Computed values

According to r²SCAN, OsAsSb (Pmn21) has a lowest zone-centre optic mode frequency (negative when imaginary) of 104.9 cm⁻¹, a directionally averaged lattice thermal conductivity κL at 300 K of 23.22 W/(m·K) and an orientation-averaged phonon thermal conductivity at 300 K for isotopically pure material of 23.71 W/(m·K).
According to vdW-DF3-opt2, the calcium magnesium selenide Ca2MgSe3 (P-3m1) (in the Ca2MgS3 lattice) has a computed bandgap energy of 1.8 eV.
At the GFN1-xTB (tight binding) level, ordered Sn0.875Si0.125 (P-43m) shows an average volume per atom of 32 A^3/atom.
According to rVV10, HgAsP (Cm) has an average volume per atom of 26 A^3/atom.
At the DFT-LDA level, K2Li2SeTe (P4mm) shows a static dielectric constant κ of 8.
At the PET-MAD-S 1.6 (machine-learned potential) level, AgLi3Sr2Ba2As4 (Imm2) shows a B0 of 43 GPa.
According to GGA-PBEsol, RbK2ScCl6 (R-3) (+1% uniaxial strain along [11-20]) has a lowest zone-centre optic mode frequency (negative when imaginary) of 56.78 cm⁻¹, a one-third of the trace of the high-frequency dielectric tensor of 2.603 and a direction-averaged n(0) of 1.613.
According to r²SCAN, KCsP2O4 (C2) (remark: doubtful) has a hole conductivity effective mass (directional harmonic mean) of 3.889 mₑ.
According to MS-PBEl, the strontium gold oxide Sr2AuO4 (I4/mmm) has a ΔHf of -1.6 eV/atom.
At the HSE level, the Mo-Pd compound MoPd2 (Immm) (in the TiPd2 lattice) shows an average DOS within approximately ±0.2 eV of the Fermi level of 0.532 states/eV per atom and a mean carrier speed at the Fermi energy of 4.872 10⁵ m/s.
At the vdW-DF3-opt2 level, CdIn2SnAs4 (I-42m) shows a computed bandgap energy of 0.0 eV.
According to r²SCAN, Zn4SSeTe2 (Amm2) has an average volume per atom of 25 A^3/atom.
According to optB86b-vdW, Ba2AuIn3 (Cm) (+3% biaxial strain in the (001) plane) has an average DOS within approximately ±0.2 eV of the Fermi level of 0.711 states/eV per atom.
According to HISS, orthorhombic ruthenium diboride (-1% isotropic strain within the (100) plane) has a computed bandgap energy of 0.0 eV. As measured, unstrained RuB2 (Pmmn) has a band gap of 0 eV (a metal, no gap).
At the DFT-LDA level, the rubidium yttrium scandium selenide Rb2YScSe4 (P2/m) (remark: doubtful: it includes the strain energy of another functional's geometry) shows a ΔHf of -1.7 eV/atom.
According to HSE, the Ag-Y-Ga-Sn compound AgYGaSn (Pmmm) (in the MgYGaSn lattice) has a computed bandgap energy of 0.0 eV.
At the DD-RSH-CAM level, 2H-CuAlO2 (P63/mmc) (-1.5% uniaxial strain along [1-100]) shows a computed bandgap energy of 4.3 eV.
At the GGA-PBEsol level, the barium aluminum selenide BaAl2Se4 (Cccm) shows an average volume per atom of 28 A^3/atom.
According to GGA-PBEsol, the Ru-Ir compound RuIr7 (Fm-3m) has a lowest zone-centre optic mode frequency (negative when imaginary) of 110.4 cm⁻¹, a λep of 0.399 and an electron mean free path (EMFP) at 300 K of 8.386 nm.
According to r2SCAN+D3(BJ), the silver zinc chloride AgZnCl3 (Cmc21) has an electron effective mass of 0.37 mₑ.
At the r²SCAN level, HgCd5S5Se (P3m1) shows an average volume per atom of 26 A^3/atom.
At the GGA-PBEsol level, PbCdSnS3 (P3m1) shows an elastic stiffness c13 of 52.56 GPa, an elastic stiffness c33 of 92.79 GPa, an elastic stiffness c44 of 32.15 GPa, a Poisson's ratio (Voigt–Reuss–Hill average) of 0.327, a longitudinal wave velocity of the polycrystalline aggregate of 3.999 km/s and a vt (polycrystal) of 2.030 km/s.
At the sX-LDA level, the lithium thallium chloride LiTlCl2 (Cmcm) (+1.5% isotropic strain within the (010) plane) shows a computed lowest direct bandgap of 4.233 eV.
At the WC level, barium oxide (P63mc) shows a computed lowest direct bandgap of 2.435 eV. When BaO (NaCl type, Fm-3m) is measured, the smallest direct gap is 3.98 eV (single crystal, 2 K, direct gap at X point).